Simulation summary

Crystal	Space group	Case	Theory	Remark	Result	experiment
YZr₃Rh₃PtSb₄	No. 160	-	HSE06	-	calculated Eg (direct) 1.43 eV; calculated fundamental gap including spin–orbit effects 1.34 eV	-
rubidium beryllium phosphate (RbBePO₄)	No. 33	-	DD-r2SCANH with spin-orbit coupling	-	minimum direct energy gap less the fundamental gap with the dielectric-dependent hybrid DD-r²SCANH 0.00 eV	-
Hf₂BeAs₂	No. 194	(202̄3) face	r2SCAN	perhaps lowered by a distortion	surface energy γ 0.78 J m-2	-
Mo₂Si	No. 140	(103) face	r2SCAN	-	surface energy γ 2.79 J m-2	-
Hf₂IrAl₃	No. 194	-	r2SCAN	-	ρ 10.50 g/cm³; energy relative to the most stable decomposition products -22 meV atom⁻¹; atomisation energy per atom 5.89 eV atom⁻¹; DOS at EF 0.54 per eV per atom	-
OsIrAlSi₃	No. 41	(101) face	r2SCAN	may be polar	surface energy γ 1.69 J m-2	-
Tm₆SeO₁₂	No. 148	-	r2SCAN	-	phononic thermal conductivity κph parallel to the crystallographic a axis at room temperature from the BTE at the r2SCAN level 5.45 W/(m K); BTE-calculated b-direction phonon thermal conductivity κph at room temperature in r2SCAN 5.45 W/(m K); κL,c(300 K) from DFT (r2SCAN) + phonon BTE 6.24 W/(m K); r2SCAN BTE mean free path Λ50 at 50% thermal conductivity accumulation at room temperature 72.8 nm; lattice contribution to the thermal conductivity at room temperature (directional average, single isotope per element, r2SCAN + BTE) 5.72 W/(m K); proportion of heat-carrying phonon scattering due to four-phonon interactions in an r2SCAN BTE calculation at room temperature 5.0 %	-
PtZr₂Se₆	No. 162	-	r2SCAN+rVV10	-	electron effective mass in the lightest direction 0.79 m_e; maximum directional electron effective mass 3.60 m_e; energy separation to the next conduction band at the CBM 0.00 eV; closest approach in energy of the next band to the lowest conduction band in the vicinity of the CBM 0.00 eV; energy separation between the CBM and the opposite-spin conduction band edge 0.00 eV; lowest hole effective mass in any crystal direction 0.48 m_e	-
Ag₃Sn	No. 194	-	r2SCAN	-	formation enthalpy 0.02 eV atom⁻¹	Ag3Sn (Pmmn): formation enthalpy = -18.76 kJ/mol, or -0.04862 eV/atom (298.15 K, solid-state EMF at 327-427 K)
LaYNb2O2N4	Pmc21	-	r2SCAN with the gap of HSE06, with independent particles	-	max. principal RI (λ = 633 nm) 3.33	-
TiTa₂W₃Ru₃Sn	No. 129	-	r2SCAN, with independent particles	-	optical constant k of the film at 248 nm 2.95; film RI at 248 nm 2.54	-
thortveitite (scandium pyrosilicate)	-	(201̄) face	r2SCAN+rVV10	-	surface energy γ 1.39 J m-2	-
ScGa3S6	P-31c	(30-31) surface	r2SCAN	-	IP 6.84 eV	-
HoNiC₂	No. 38	-	PBEsol	-	ρ(300 K) 64.4 μΩ cm	-
PbRe₄O₁₂	No. 229	-	r2SCAN	-	ρph(300 K) along the best-conducting direction (r2SCAN) 7.74 μΩ cm; resistivity anisotropy ρ_max/ρ_min (r2SCAN) 1.00; r2SCAN electron-phonon resistivity at 77 K in the Ziman approximation 0.62 μΩ cm; r2SCAN phonon-limited TCR at room temperature 0.506 % per K; Drude scattering time τ at room temperature 22.5 fs; Drude plasma frequency calculated with r2SCAN 5.30 eV	-
Al₃BS₆	No. 173	-	r2SCAN	-	magnetic moment 0.00 μB/atom	-
Li₂CaAl	No. 225	-	r2SCAN	-	formation enthalpy -0.13 eV atom⁻¹	-
CdZnGeSe₄	No. 82	-	r2SCAN	-	calculated energy band gap 1.99 eV	-
BaAg9	C2/m	(010) surface	PBEsol	-	surface energy γ 0.83 J m-2	-
PbSn₂GeTe₄	No. 6	-	AMSET without the carriers' screening of phonons (r2SCAN's bands fitted to HSE06's, with spin-orbit coupling)	-	p-type carrier mobility at 600 K computed with AMSET 81 cm²/Vs; Seebeck coefficient calculated with AMSET at 600 K and a hole concentration of 10¹⁹ cm⁻³ 265 uV/K; AMSET hole mobility along the second-best axis at 600 K 109 cm²/Vs; polar optical phonon scattering rate of holes in the pure crystal at 600 K 75.1 per ps; fraction of hole scattering due to polar phonons in the pure crystal at 600 K 92 %; hole conductivity σp from AMSET (10¹⁹ holes/cm³, 600 K) 123 S/cm	-
Li₂PdC₆	No. 166	-	HSE06	-	calculated Eg (direct) 4.14 eV; ρ 2.29 g/cm³; energy relative to the most stable decomposition products 928 meV atom⁻¹	-
Cs3MnH5	I4/mcm	-	r2SCAN	-	formation enthalpy -0.26 eV atom⁻¹	-
OsPt2	P-3m1	-	optB86b-vdW	-	magnetic moment 0.00 μB/atom	-
MgIn₂N₂	No. 166	-	r2SCAN+rVV10	-	magnetic moment 0.00 μB/atom	-